| Compound | Space group | System | Theory | Volume [Å³ per atom] | experiment |
|---|---|---|---|---|---|
| Pt2Zn3 | P63/mmc, #194 | - | SevenNet-0 (machine-learned potential) | 17.6 | - |
| ordered Ga0.5Al0.5As | R3m, #160 | - | LDA | 22.3 | - |
| Ge2SbGaTe5 | P3m1, #156 | - | rev-vdW-DF2 | 28.4 | - |
| Pt2CuAl | P4/mmm, #123 | under uniaxial strain of -1.5% in the [110] direction | LDA | 13.2 | - |
| rutile TiO2 | P42/mnm | - | rigid-ion Morse (force field) | 10.5 | volume = 10.41 Å³/atom (diffraction) |
| HfSi2N4 | R3m | -3% biaxial strain in the (11-20) plane | GFN1-xTB (tight binding) | 9.8 | - |
| ZrTi6PtSi8 | Pm, #6 | P = 2.5 GPa | r²SCAN | 14.9 | - |
| Zr3GeO8 | Amm2, #38 | - | PBEsol | 10.9 | Zr3GeO8 (I-42m): volume = 10.91 Å³/atom (diffraction) |
| Cu3Au-type Pt3In | - | - | r²SCAN | 16.2 | volume = 15.86 Å³/atom (diffraction) |
| hcp rhodium | - | - | SevenNet-0 (machine-learned potential) | 14.3 | Rh (Fm-3m): volume = 13.75 Å³/atom (diffraction) |
| ordered InP0.25As0.75 | P-4m2, #115 | - | PBEsol | 27.5 | - |
| rhombohedral lanthanum aluminate | R-3c, #167 | P = 2 GPa | PET-OMAD-S (machine-learned potential) | 10.9 | LaAlO3 (R-3c) at ambient pressure: volume = 10.85 Å³/atom (diffraction) |